Computed values

1. W₃NbS₇Se in P3m1: DFT (LDA) density of states within about 0.4 eV of the Fermi energy 0.195 states/eV per atom
2. Ti₅NbN₆ in P3̄m1, uniaxially strained by +2.25% along [11̄00]: DFT-r2SCAN density of states within about 0.4 eV of the Fermi energy 0.436 states/eV per atom, energy difference ΔE with respect to the unstrained lattice 6.228 meV per atom, uniaxial normal stress (compression negative) 9.118 GPa
3. Lu4PdGe8 in Pmm2, at 10 GPa: DFT-r2SCAN density of states within about 0.4 eV of the Fermi energy 0.294 states/eV per atom
4. Hf₂NbTiO₈ in P4̄2m: r2SCAN+rVV10 (remark: doubtful: the run may have ended in a false, metastable or unconverged electronic or spin state) density of states within about 0.4 eV of the Fermi energy 0.327 states/eV per atom, maximum spin magnetic moment on a single atom 0.000 μB
5. NbWTi₂O₈ in Imm2, uniaxially strained by +2% along [010]: DFT-r2SCAN density of states within about 0.4 eV of the Fermi energy 0.564 states/eV per atom
6. Ta₃NbS₈ in Pmm2, +0.5% (010) biaxial strain: PBE+D3(BJ) (remark: doubtful) density of states within about 0.4 eV of the Fermi energy 0.628 states/eV per atom
7. ReMoO₆ in P2₁/m, at the lattice parameters of WMoO₆: DFT-PBEsol density of states within about 0.4 eV of the Fermi energy 0.220 states/eV per atom
8. Nb₅SiC₆ in P31m: DFT-PBEsol density of states within about 0.4 eV of the Fermi energy 0.370 states/eV per atom
9. Hf₃CN₂ in C2/m, ordering with C2/m symmetry, 44% of pairs unlike: rSCAN density of states within about 0.4 eV of the Fermi energy 0.236 states/eV per atom
10. TaWMo₂S₈ in Pmm2, uniaxially strained by +0.8% along [001]: PBE+D3(BJ) density of states within about 0.4 eV of the Fermi energy 0.227 states/eV per atom, energy difference ΔE with respect to the unstrained lattice 0.695 meV per atom, uniaxial normal stress (compression negative) 1.702 GPa
11. Ge₂Si₅C₅ in P3m1, under 1 GPa: SCAN density of states within about 0.4 eV of the Fermi energy 0.201 states/eV per atom
12. ScCoTe in P4₂/mmc: DFT-PBEsol density of states within about 0.4 eV of the Fermi energy 0.663 states/eV per atom, energy relative to the F4̄3m ordering 424.3 meV per atom
13. Ruddlesden-Popper Sr₃Fe₂O₆ in I4/mmm: DFT-PBE (remark: doubtful) density of states within about 0.4 eV of the Fermi energy 0.337 states/eV per atom, DOS spin polarization near EF -57.68 %
14. FeGe2 in Fmmm, +1.5% shear strain between [100] and [001]: DFT-PBEsol density of states within about 0.4 eV of the Fermi energy 0.465 states/eV per atom, maximum spin magnetic moment on a single atom 1.284 μB, tangential stress 1.087 GPa [measured: unstrained FeGe2 (tetragonal Al2Cu type, I4/mcm): ordered moment = 1.2 μB (for Fe)]
15. FeRu in R-3m: DFT-r2SCAN (remark: not the ground state) density of states within about 0.4 eV of the Fermi energy 1.066 states/eV per atom, DOS spin polarization near EF -4.71 %, maximum spin magnetic moment on a single atom 2.644 μB
16. WMo₃Te₈ in Pm, +2% (001) biaxial strain: PBE+rVV10L density of states within about 0.4 eV of the Fermi energy 0.372 states/eV per atom, energy difference ΔE with respect to the unstrained lattice 6.959 meV per atom, average in-plane stress (σxx + σyy)/2 (tensile > 0) 2.389 GPa
17. La₂Ba₂CuO₆ in I4/mmm, at the lattice parameters of Tl₂Ba₂CuO₆: vdW-DF-C09 density of states within about 0.4 eV of the Fermi energy 0.140 states/eV per atom
18. Hf₂Ti₂AlN₃ in P3̄m1, under 16 GPa: DFT-PBE density of states within about 0.4 eV of the Fermi energy 0.263 states/eV per atom
19. V₂WTiO₈ in Pm: revTPSS density of states within about 0.4 eV of the Fermi energy 0.335 states/eV per atom, DOS spin polarization near EF 71.07 %, maximum spin magnetic moment on a single atom 1.533 μB
20. Hf₆CN₅ in P3̄m1, uniaxially strained by +0.5% along [11̄00]: r2SCAN+rVV10 density of states within about 0.4 eV of the Fermi energy 0.264 states/eV per atom
21. W₂VCrN₄ in Pmm2, uniaxially strained by -1% along [100]: optB88-vdW density of states within about 0.4 eV of the Fermi energy 0.545 states/eV per atom
22. HfZrNb₂O₈ in C222: DFT-PBE (remark: doubtful) density of states within about 0.4 eV of the Fermi energy 0.527 states/eV per atom
23. Cu₃Sn₄O₁₂ in Im3̄: DFT-PBEsol density of states within about 0.4 eV of the Fermi energy 0.322 states/eV per atom, DOS spin polarization near EF 33.29 %, maximum spin magnetic moment on a single atom 0.175 μB
24. Ta₂Re₂SeTe₇ in P3m1, under 4.5 GPa: optB88-vdW density of states within about 0.4 eV of the Fermi energy 0.709 states/eV per atom
25. KRu2S6 in Fd-3m: DFT-PBE density of states within about 0.4 eV of the Fermi energy 1.043 states/eV per atom
26. W₃Mo₅N₈ in P6̄m2, uniaxially strained by +1.5% along [0001]: DFT-PBEsol density of states within about 0.4 eV of the Fermi energy 0.395 states/eV per atom, energy difference ΔE with respect to the unstrained lattice 4.746 meV per atom, uniaxial normal stress (compression negative) 10.19 GPa
27. Ru₅NiGe₃Si₃ in Imm2, uniaxially strained by +1.6% along [010]: PBEsol+SOC density of states within about 0.4 eV of the Fermi energy 0.428 states/eV per atom
28. Cu₂SSe in P3m1, under 20 GPa: DFT-PBE density of states within about 0.4 eV of the Fermi energy 0.290 states/eV per atom
29. Ti₃NbO₈ in P2/m, -3% (100) biaxial strain: rVV10 (remark: doubtful) density of states within about 0.4 eV of the Fermi energy 0.279 states/eV per atom
30. Sn₄GeSi₇ in Cm, uniaxially strained by +2% along [010]: DFT (LDA) density of states within about 0.4 eV of the Fermi energy 0.099 states/eV per atom, energy difference ΔE with respect to the unstrained lattice 2.844 meV per atom, uniaxial normal stress (compression negative) 2.022 GPa
31. TaTi₂VO₈ in Pmmm, at the lattice parameters of TaTi₂NbO₈: DFT-r2SCAN density of states within about 0.4 eV of the Fermi energy 0.318 states/eV per atom, DOS spin polarization near EF 70.71 %, maximum spin magnetic moment on a single atom 1.632 μB
32. Hf₂Zr₃Se₁₀ in C2/m, uniaxially strained by +0.75% along [010]: DFT-PBE (remark: doubtful) density of states within about 0.4 eV of the Fermi energy 0.337 states/eV per atom